## CuWO3F2 (P21/m), under 16 GPa
DFT-HSE06 results
remark: doubtful: the k-points may have missed a band edge, or a crossing of bands
calculated bandgap energy: 4.21 eV

## Ag2GaBSe4 (Aem2)
DFT-PBEsol results
V/N: 21.7 Å³ per atom

## Cs3TaSe3Te (Cmc21)
DFT-PBEsol results
ΔHf: -1.04 eV atom⁻¹

## Co2Ga3 (P-3m1), +1% axial strain in the [0001] direction
vdW-DF-cx results
calculated bandgap energy: 0.00 eV

## Na2ScInCl6 (R3), +2.25% axial strain in the [1-100] direction
DFT-PBEsol results
unit-cell parameter c: 36.19 Å
mass density: 2.621 g/cm^3
average nearest-neighbor distance: 2.596 Å
shortest center-to-vertex distance in the Na coordination polyhedron: 2.706 Å
distance from sodium to the furthest atom in its first coordination sphere: 3.018 Å
mean transverse strain ε_trans: -0.917 %

## TiTaNi2Al4 (Pmm2)
DFT-PBEsol results
electronic DOS in a window of about ±0.2 eV centered on the Fermi energy: 0.714 states/eV per atom
GH: 49.90 GPa
Young's modulus (Voigt–Reuss–Hill average): 134.4 GPa
Poisson's ratio from the Hill-averaged bulk and shear moduli: 0.347
polycrystalline longitudinal sound velocity: 5.662 km/s
shear sound speed (polycrystalline): 2.740 km/s

## NbMnPt4Al2 (P4/mmm)
DFT-PBEsol results
remark: not the ground state
magnetic moment per atom: 0.00 μB per atom

## inverse Heusler Fe2CoGe, -2% isotropic strain within the (110) plane
DFT-r2SCAN results
magnetic moment per atom: 1.43 μB per atom
measured: unstrained Fe2CoGe (F-43m): saturation moment per atom 1.25 μB (polycrystal, 5 K, SQUID magnetometry at 5 T)

## Ta2Pd4Cu3 (C2/m)
DFT-PBEsol results
mass density: 12.87 g/cm^3
average nearest-neighbor distance: 2.658 Å
unit cell dimension a: 8.560 Å
cell parameter along the b axis: 3.775 Å
unit-cell parameter c: 8.186 Å
β angle of the conventional unit cell: 107.4 degrees

## NiAs-type magnesium selenide (P63/mmc)
optB88-vdW results
C33: 145.6 GPa
C44: 29.33 GPa
Poisson's ratio from the Hill-averaged bulk and shear moduli: 0.267
polycrystalline longitudinal sound velocity: 5.220 km/s
shear sound speed (polycrystalline): 2.943 km/s
ΘD (elastic): 351.7 K

## Cd6S2SeTe3 (C2/m)
PET-OMat-S (machine-learned potential) results
remark: without LO-TO splitting
top zone-centre optical mode: 169 cm⁻¹

## CaSnTi2O6 (P4mm)
optB88-vdW results
me*: 0.83 m₀

## cubic antiperovskite Ca3GeO
DFT-r2SCAN results
V/N: 21.0 Å³ per atom
measured: volume 21.14 Å³/atom (diffraction)

## Hg3PI3 (Pm)
DFT (LDA) results
harmonic mean of the directional hole effective masses: 0.178 m₀

## Al2TaNbO8 (Cm), -3% biaxial strain in the (100) plane
DFT-PBEsol results
V/N: 11.4 Å³ per atom

## USbTe (P4/nmm)
DFT-r2SCAN results
bulk modulus K: 63 GPa